{"compound": "Er5Fe2Pb", "space_group": "I4/mcm", "method": "DFT-PBE", "formation energy per atom [eV atom⁻¹]": -0.18}
{"compound": "T-lanthanum cuprate", "space_group": "I4/mmm, no. 139", "method": "TPSS", "computed VBM–CBM gap [eV]": 0.00}
{"compound": "Mg2ZrTiO6", "space_group": "P4/mmm", "system": "at 5 GPa, started as Cmmm", "method": "DFT-PBE", "H − H(P4/mmm) [meV atom⁻¹]": 0.000}
{"compound": "NiCu7", "space_group": "C2/m, no. 12", "method": "GFN1-xTB (tight binding)", "bulk modulus [GPa]": 74}
{"compound": "sodium bismuth titanate", "space_group": "P4mm, no. 99", "system": "pressure: 2 GPa", "method": "DFT (LDA)", "V/N [A^3/atom]": 11.5}
{"compound": "NaMgP", "space_group": "P63mc, no. 186", "system": "+1.5% (0001) biaxial strain", "method": "DFT (LDA)", "V/N [A^3/atom]": 24.1}
{"compound": "FePt2Ni", "space_group": "P4/mmm, no. 123", "system": "-1.2% uniaxial strain parallel to [001]", "method": "DFT-PBE", "density of states within about 0.2 eV of the Fermi energy [states/eV per atom]": 1.132, "mean Fermi velocity ⟨v_F⟩ [10⁵ m/s]": 3.413, "spin polarization around the Fermi energy [%]": -44.55, "largest local magnetic moment (spin contribution) [μ_B]": 2.957, "E_strained − E_unstrained [meV atom⁻¹]": 1.236, "uniaxial stress (tension positive) [GPa]": -2.215}
{"compound": "MgZnO2", "space_group": "P-1, no. 2", "method": "DFT (LDA)", "formation energy per atom [eV atom⁻¹]": -2.38}
{"compound": "L10 NiZn", "space_group": "P4/mmm, no. 123", "system": "+1% uniaxial strain parallel to [110]", "method": "DFT-PBE", "computed VBM–CBM gap [eV]": 0.00}
{"compound": "Cd3AsBi", "space_group": "Cmme, no. 67", "method": "PET-MAD-S 1.6 (machine-learned potential)", "arithmetic mean of the Voigt and Reuss shear moduli [GPa]": 9.84, "Young's modulus (Voigt–Reuss–Hill average) [GPa]": 27.13}
{"compound": "Ti2SiGeN4O2", "space_group": "P1, no. 1", "system": "+0.5% (001) biaxial strain", "method": "r²SCAN+rVV10", "remark": "doubtful", "hole effective mass (harmonic mean over directions) [m0]": 1.788}
{"compound": "MoSSe", "space_group": "P-6m2, no. 187", "system": "+0.5% uniaxial strain parallel to [0001]", "method": "PBE+D3(BJ)", "V/N [A^3/atom]": 18.5}
{"compound": "YSc2N3", "space_group": "P21/m, no. 11", "method": "DFT-PBEsol", "formation energy per atom [eV atom⁻¹]": -1.98}
{"compound": "cubic perovskite lanthanum aluminate", "method": "DFT-PBEsol", "V/N [A^3/atom]": 10.7, "observed": "volume 11.11 Å³/atom (diffraction)"}
{"compound": "MoSeTe", "space_group": "Pmmn, no. 59", "method": "DFT-r2SCAN", "remark": "doubtful", "conduction-band effective mass [m0]": 0.56}
{"compound": "Ba2ZrSnO6", "space_group": "P4/mmm", "system": "+1.2% biaxial strain in the (110) plane", "method": "r²SCAN+rVV10", "computed min. direct gap [eV]": 4.096, "observed": "unstrained BaZr0.5Sn0.5O3 (alloy, Pm-3m): band gap 4.2 eV (UV-vis diffuse reflectance at room temperature)"}
{"compound": "ferroelectric orthorhombic hafnium oxide", "system": "+2% (001) biaxial strain", "method": "DFT-PBEsol", "a-axis length [Å]": 5.309, "b [Å]": 5.098, "c lattice constant [Å]": 4.961, "density ρ [g/cc]": 10.41, "average nearest-neighbour interatomic distance [Å]": 2.067, "min. O–1NN distance [Å]": 2.043, "observed": "unstrained HfO2 (phase not stated): density 10.108 g/cm³ (X-ray diffraction)"}
{"compound": "lead zirconate", "space_group": "Pnma, no. 62", "system": "+2% uniaxial strain parallel to [010]", "method": "DFT-PBEsol", "conduction-band effective mass [m0]": 0.41}
{"compound": "TiTa2NbO8", "space_group": "Imm2", "method": "DFT-PBEsol", "remark": "doubtful", "largest local magnetic moment (spin contribution) [μ_B]": 0.216}
{"compound": "Cs2PdF6", "space_group": "Fm-3m", "method": "PET-MAD-S 1.6+D3(BJ) (machine-learned potential)", "V/N [A^3/atom]": 19.8, "observed": "volume 20.25 Å³/atom (diffraction)"}
{"compound": "Ag2TaNbO6", "space_group": "Amm2, no. 38", "method": "DFT (LDA)", "V/N [A^3/atom]": 16.1}
{"compound": "WMoSe4", "space_group": "P-6m2, no. 187", "system": "+4.5% (0001) biaxial strain", "method": "r²SCAN+rVV10", "remark": "without LO-TO splitting", "highest Γ-point phonon frequency [cm^-1]": 337}
{"compound": "Ga2AlAs2Sb", "space_group": "I-4m2, no. 119", "method": "DFT-PBE", "remark": "without LO-TO splitting", "highest Γ-point phonon frequency [cm^-1]": 345}
{"compound": "Si2CGe", "space_group": "P-4m2, no. 115", "system": "-1% (001) biaxial strain", "method": "DFT-PBE", "a-axis length [Å]": 3.416, "c lattice constant [Å]": 5.169, "density ρ [g/cc]": 3.876, "average nearest-neighbour interatomic distance [Å]": 2.068, "min. C–1NN distance [Å]": 1.982, "d_max from C to its first coordination shell [Å]": 1.982}